Crystal, Space group, expt., Theory, Remark, Theoretical energy gap [eV]
Mg-Zr-Rh-Ga compound MgZrRhGa, No. 216, -, HSE06 hybrid DFT, -, 0.00
RaFeTeO₆, No. 149, -, HSE06 hybrid DFT, -, 1.45
AgAuHF₆, No. 1, -, r2SCAN meta-GGA, -, 0.89
Ba-Pd-Pt-In compound Ba₆PdPtIn, No. 149, -, r2SCAN meta-GGA, -, 0.00
V-Cr-Ru compound V₄CrRu, No. 65, -, r2SCAN meta-GGA, -, 0.00
Sc-Co-Cu compound ScCo₄Cu, No. 216, -, HSE06 hybrid DFT, -, 0.00
Rb2PdTe2, Immm, -, HSE06 hybrid DFT, -, 1.10
EuDy2S4, Pnma, -, HSE06 hybrid DFT, 4f levels left out, 1.64
CaSbF5, Pbcm, -, HSE06 hybrid DFT, -, 6.15
BaSbF₅, No. 57, -, GW (G0W0 from r2SCAN), -, 8.02
Cs2NpBr5Cl, I4mm, -, r2SCAN+rVV10, -, 1.76
C₅H₁₀ErNO₈, No. 4, -, HSE06 hybrid DFT, 4f levels left out, 6.44
ordered InTe₀.₇₅Se₀.₂₅, No. 31, -, HSE06 hybrid DFT, -, 0.47
silver magnesium bromide (Ag₂MgBr₄), No. 121, -, HSE06 hybrid DFT, -, 3.49
rubidium holmium bismuth selenide (Rb₂HoBiSe₄), No. 10, -, HSE06 hybrid DFT, 4f levels left out, 2.43
rubidium lithium vanadium oxide (Rb₂LiVO₄), No. 36, "optical gap 3.8 eV (at an unstated temperature, by diffuse reflectance, on a polycrystalline sample)", HSE06 hybrid DFT, -, 5.63
yttrium silver scandium sulfide (Y₃Ag₄ScS₈), No. 166, -, HSE06 hybrid DFT, -, 2.68
C₁₃H₁₅N₃S, No. 9, -, r2SCAN+rVV10, -, 2.82
Ba5Ga6H2, P-3c1, -, HSE06 hybrid DFT, -, 0.78
Hf2N2Te, P-3m1, -, HSE06 hybrid DFT, -, 0.00
Ba2Pd6AuSb, C2/m, -, HSE06 hybrid DFT, -, 0.00
K₃PuO₄(OH)₂·2H₂O, No. 14, -, HSE06 hybrid DFT, -, 3.31
lithium iron chloride (LiFe₂Cl₆), No. 5, -, HSE06 hybrid DFT, -, 1.89
NiCu7Zn4, P-1, -, r2SCAN meta-GGA, -, 0.00
DyBi₂O₄Cl, No. 123, -, HSE06 hybrid DFT, 4f levels left out, 2.41
C₂₆H₁₆N₈O₂, No. 2, -, HSE06 hybrid DFT, -, 0.86
rubidium mercury selenide (RbHgSe), No. 25, -, HSE06 hybrid DFT, -, 2.39
RbHIF7, P-1, -, HSE06 hybrid DFT, -, 6.47
barium rhodium silicide (BaRh₃Si₂), No. 74, -, r2SCAN meta-GGA, -, 0.00
rubidium samarium sulfide (RbSmS₄), No. 125, -, HSE06 hybrid DFT, 4f levels left out, 2.03
Mo-Cr-Ru compound MoCr₄Ru, No. 216, -, r2SCAN meta-GGA, -, 0.00
Li2SO4·H2O, P21, -, HSE06 hybrid DFT, -, 7.70